DFT results

| compound | space group | theory | conduction-band effective mass [m₀] | experiment |
|---|---|---|---|---|
| MoZnO₄ | Fd-3m | r²SCAN | 4.21 | - |
| AlI3 | R-3 | r²SCAN | 0.81 | - |
| MgNaSb | Pnma | r²SCAN+rVV10 | 0.53 | - |
| SnSe | C2/m | r²SCAN | 0.23 | - |
| kesterite ZnAg₂GeS₄ | I-4 | r²SCAN | 0.20 | - |
| rhombohedral SbI₃ | - | r²SCAN+D3 | 1.10 | - |
| In₂O₅C | Pnma | r²SCAN | 0.37 | - |
| Li8GeO6 | C2 | r²SCAN | 0.69 | - |
| Ag₃TeSe₃Cl | R3m | r²SCAN+rVV10 | 0.50 | - |
| Sr3(BO3)P | P63/mmc | r²SCAN | 0.38 | - |
| AlSrSiH | P3m1 | r²SCAN+rVV10 | 0.35 | - |
| YGeTe₃ | R-3 | r²SCAN+D4 | 0.62 | - |
| InTeI | P21/c | r²SCAN+rVV10 | 0.62 | - |
| In₃O₆B | R3 | r²SCAN | 0.28 | - |
| Cr₃BiSe₆ | C2/m | r²SCAN+rVV10 | 0.22 | - |
| CdMg₅Te₂O₁₂ | P1 | r²SCAN | 0.39 | - |
| BiLi₃S₃ | P2₁/m | r²SCAN+rVV10 | 0.34 | - |
| CuHS | Pmn2₁ | r²SCAN+D4 | 0.32 | - |
| MoO2Br2 | Cc | r²SCAN+rVV10 | 1.07 | - |
| GaY₂SbO₇ | Imma | r²SCAN | 0.40 | - |
| Mg₂Si | Fm-3m | r²SCAN | 0.29 | electron mass = 0.46 m_e (quoted from Madelung's handbook) |
| Ge₁₁Si₃ | R3 | r²SCAN+rVV10 | 0.24 | - |
| cristobalite-type PON | I2₁2₁2₁ | r²SCAN | 0.80 | - |
| GaLaN₂ | I-42d | r²SCAN | 0.64 | - |
| FeTlS₂ | P4₂/mmc | r²SCAN+rVV10 | 1.32 | - |
| Cr₂S₂IBr | Pmm2 | r²SCAN+rVV10 | 0.72 | - |
| ZrLi₂N₂ | P-3m1 | r²SCAN | 0.82 | - |
| GaZnBO₄ | I-4 | r²SCAN | 0.38 | - |
| argutite (GeO₂) | - | r²SCAN | 0.27 | - |
| CaCsI₃ | I4/mcm | r²SCAN+rVV10 | 0.85 | - |
| Cd₂As₃I | C2/c | r²SCAN+rVV10 | 0.29 | - |
| SnSr₂SiO₆ | Fm-3m | r²SCAN | 0.30 | - |